DFT results

| Formula | Space group | experimental value | Method | Cell volume per atom [Å³ per atom] |
|---|---|---|---|---|
| KNaSO4 | No. 164 | KNaSO4 (P3m1): volume = 13.96 Å³/atom (diffraction) | r2SCAN meta-GGA | 14 |
| Ba5Nb2O10 | Cmc21 | - | r2SCAN meta-GGA | 17 |